Compound & Symmetry & System & experiment & Method & Remark & Result \\
\hline
Al1 B1 N2 & P$\bar{4}$m2 & - & - & HSE06@PBE & - & calculated smallest direct gap 4.491 eV \\
Bi3O & P63/mcm & - & - & r2SCAN meta-GGA & doubtful & electronic DOS in a window of about ±0.2 eV centered on the Fermi energy 0.288 states/eV per atom \\
LaZn4Ga2 & Cmmm & at 5 GPa & - & HSE06 hybrid DFT & - & bulk modulus B$_{0}$ 95 GPa \\
Au2 Cu5 Ni1 & Pmmm & - & - & r2SCAN meta-GGA & - & calculated band gap E$_{g}$ 0.0 eV \\
bcc cobalt & - & - & Co (Fm-3m): volume 11.13 Å³/atom (diffraction) & r2SCAN meta-GGA & - & mean atomic volume 11 A^3/atom \\
SrIn2SnO6 & R-3 & +0.5% biaxial strain in the (0001) plane & - & r2SCAN meta-GGA & - & conduction-band effective mass 0.34 mₑ \\
zircon gadolinium vanadate & - & -0.75% equibiaxial strain in (100) & - & HSE06 hybrid DFT & - & calculated band gap E$_{g}$ 4.5 eV \\
Al1 Cu2 Ga5 La2 & Amm2 & +2.4% strain along the [001] axis, no transverse cell relaxation & - & HSE06 hybrid DFT & - & calculated band gap E$_{g}$ 0.0 eV \\